Computed values

| Crystal | Symmetry | Case | Method | Remark | Result | measured |
|---|---|---|---|---|---|---|
| Ta3Mo3S2 | Amm2, orthorhombic | - | r2SCAN+rVV10 | - | magnetization M 0.00 μB per atom | - |
| K5AgPb3I12 | Pm, monoclinic | - | HSEsol | - | heat of formation -1.09 eV/atom | - |
| NaCuCdGeS4 | I-4, tetragonal | - | HSE06+D3 | - | volume per atom 21.2 Å^3/atom | - |
| alpha-SnO | P4/nmm, tetragonal | - | HSE | - | calculated minimum direct energy gap 2.58 eV; calculated E_g (with SOC) 0.27 eV | smallest direct gap 2.5 eV, band gap 0.7 eV |
| Na20Ag4Ge8PoSe27 | P1, triclinic | - | HSEsol | - | calculated energy band gap 1.91 eV | - |
| Rh2Ir2Cu | R-3m, rhombohedral | - | r²SCAN | - | compression modulus 291 GPa | - |
| Sm4Be2Al2O11 | C2, monoclinic | - | r²SCAN | 4f levels left out | calculated minimum direct energy gap 4.22 eV | - |
| Sr4Bi2O9 | P21/c, monoclinic | - | r²SCAN | - | heat of formation -2.20 eV/atom | - |
| KTaO2 | P63/mmc, hexagonal | - | r²SCAN | - | G-modulus 104 GPa; tensile modulus 258 GPa | - |
| La2Hf2O7 pyrochlore | - | - | r²SCAN | - | compression modulus 175 GPa | - |
| Ba2GeTe4 | P21/m, monoclinic | - | r2SCAN+rVV10 | - | volume per atom 37.9 Å^3/atom | - |
| Mn3Sc2Te3O18 | R32, rhombohedral | - | HSE | - | calculated E_g (with SOC) 3.94 eV | - |
| YBiO3 | R-3, rhombohedral | - | r²SCAN | - | volume per atom 17.3 Å^3/atom | - |
| In3GaO6 | Ia-3 | - | r2SCAN+rVV10 | - | compression modulus 182 GPa | - |
| ScRh2Ga (210) | Fm-3m, cubic | - | r²SCAN | - | workfunction 3.74 eV | - |
| NaBa3SrSiS4 | I-4, tetragonal | - | r²SCAN | - | volume per atom 30.4 Å^3/atom | - |
| RhPtAl4 | P4/mmm | - | r²SCAN | - | heat of formation -0.84 eV/atom | - |
| CuNi2(PO4)2 | P21/c, monoclinic | - | r2SCAN+U+rVV10 | - | heat of formation -1.90 eV/atom | - |
| Ta2FeCoSiSb | Pmn21, orthorhombic | - | r2SCAN+rVV10 | - | magnetization M 0.00 μB per atom | - |
| chalcopyrite CdSiSb2 | - | - | HSE | - | calculated minimum direct energy gap 0.84 eV; calculated E_g (with SOC) 0.69 eV | - |
| PdPt3Pb4 | P-3m1 | (10-10) surface, slab: large | RPBE | - | ΔE_H (RPBE) -0.24 eV; ΔE_S (RPBE) -0.19 eV; difference in energy of adsorption (H minus S) at the GGA-RPBE level -0.05 eV | - |
| Sr3GeSe | Pnma, orthorhombic | - | r²SCAN | - | density 3.87 g/cc; energy relative to competing phases 100 meV/atom; E_coh 3.60 eV/atom | - |
| Ti2GeO6 | Fddd, orthorhombic | - | r²SCAN | - | electron polaron level below the CBM 0.76 eV; electron self-trapping energy 0.02 eV | - |
| AsON | I212121, orthorhombic | - | r2SCAN+rVV10 | - | compression modulus 47 GPa | - |